When SnHf₃O₈ (#71) is calculated with LAK, the effective mass of electrons is 0.55 mₑ.
We ran r2SCAN on anatase titania (#141) (-1.6% biaxial strain in the (100) plane) and found that its effective mass of electrons is 0.61 mₑ. Measurements on unstrained TiO2 (anatase, I41/amd) find an electron mass of 1 m_e (approximate).
When Sc₆InAlN₈ (#47) (+1.5% uniaxial strain along [100], other dimensions held) is calculated with PBE, the effective mass of electrons is 0.28 mₑ.
We ran r2SCAN on Hf₃N₂O₃ (#63) (+1.5% uniaxial strain along [001]) and found that its effective mass of electrons is 0.92 mₑ.
When titanium orthosilicate (#65) is calculated with PBEsol, the effective mass of electrons is 0.82 mₑ.
When cubic perovskite calcium hafnate (#221) (at 1.5 GPa) is calculated with PBEsol, the effective mass of electrons is 0.49 mₑ.
We ran GFN1-xTB (tight binding) on ordered Sn₀.₂Si₀.₈C (#160) and found that its effective mass of electrons is 0.62 mₑ.
When K₂CuCl₄ (#123) (on the lattice of K2PdCl4) is calculated with r2SCAN+rVV10 (remark: doubtful), the effective mass of electrons is 1.41 mₑ.
We ran PBE on YIn₄N₅ (#166) (remark: doubtful: the gap is so narrow that the bands may be inverted) and found that its effective mass of electrons is 0.07 mₑ.
When Y2Zr2O7 (Fd-3m) (-1.6% biaxial strain in the (001) plane) is calculated with r2SCAN+rVV10, the effective mass of electrons is 0.74 mₑ.
When 10H-silicon carbide (#156) is calculated with PBEsol, the effective mass of electrons is 0.48 mₑ. In the lab, SiC (phase not stated) shows an electron mass of 0.6 m_e (mean value).
When cubic strontium titanium oxide (#221) is calculated with LDA (VWN), the effective mass of electrons is 0.53 mₑ. As measured, it has an electron mass of 1.8 mₑ (roughly, a density-of-states mass, at light doping, below 9 K, from the electronic specific heat, on Nb-doped single crystals).
We ran PBE+D3 on RbPbI₂Br (#123) (at 1 GPa) and found that its effective mass of electrons is 0.12 mₑ.
When NaBiO₂ (#166) is calculated with PBE, the effective mass of electrons is 0.34 mₑ.
When a two-dimensional (2D) nanosheet of calcium chloride is calculated with PBEsol, the effective mass of electrons is 0.95 mₑ.
When ordered Sc₀.₅Al₀.₅N (#160) is calculated with PW91, the effective mass of electrons is 1.92 mₑ.
When Cu2GaAlO4 (P-3m1) is calculated with PBEsol+D3, the effective mass of electrons is 0.51 mₑ.
We ran PBE on rock-salt strontia (#225) and found that its effective mass of electrons is 0.52 mₑ. When SrO (Fm-3m) is measured, the electron mass is 0.77 m_e (polaron, Hall mobility).
We ran PBEsol on 2H-copper gallium oxide (+1% biaxial strain in the (0001) plane) and found that its effective mass of electrons is 0.47 mₑ.
When ordered Na₀.₅Li₀.₅Br (#123) is calculated with LDA, the effective mass of electrons is 0.31 mₑ.
When BaCaHf₂O₆ (#107) is calculated with LDA, the effective mass of electrons is 0.56 mₑ.
When barium indium niobate (#123) (-1% biaxial strain in the (001) plane) is calculated with vdW-DF2 (remark: doubtful: the gap is so narrow that the bands may be inverted), the effective mass of electrons is 0.45 mₑ.
We ran PBE on TiGeO₄ (#31) (on the lattice of SnGeO4) and found that its effective mass of electrons is 0.44 mₑ.
When SrCaTi2O6 (P4mm) (on the lattice of SrPbTi2O6) is calculated with PBEsol (remark: doubtful), the effective mass of electrons is 0.62 mₑ.
We ran PBE on GeZr₃O₈ (#115) and found that its effective mass of electrons is 0.37 mₑ.
When Pb₂TiSnO₆ (#38) (+6.75% shear strain between [001] and [010]) is calculated with MS2, the effective mass of electrons is 0.40 mₑ.
When ferruccite (sodium fluoborate) (#63) is calculated with PBE, the effective mass of electrons is 0.64 mₑ.
When A-lanthanum(III) oxide (+3% biaxial strain in the (0001) plane, other dimensions held) is calculated with PBEsol, the effective mass of electrons is 1.23 mₑ.
When Ga₅AlAs₆ (#156) is calculated with LDA, the effective mass of electrons is 0.04 mₑ.
We ran PBEsol on CsRbSiBrI₅ (#44) (+1.6% biaxial strain in the (001) plane) (remark: doubtful: the gap is so narrow that the bands may be inverted) and found that its effective mass of electrons is 0.25 mₑ.
We ran PBEsol on Cd₃ZnTe₂Se₂ (#38) (-2.4% uniaxial strain along [001]) and found that its effective mass of electrons is 0.05 mₑ.
We ran LDA on rock-salt cesium chloride and found that its effective mass of electrons is 0.38 mₑ.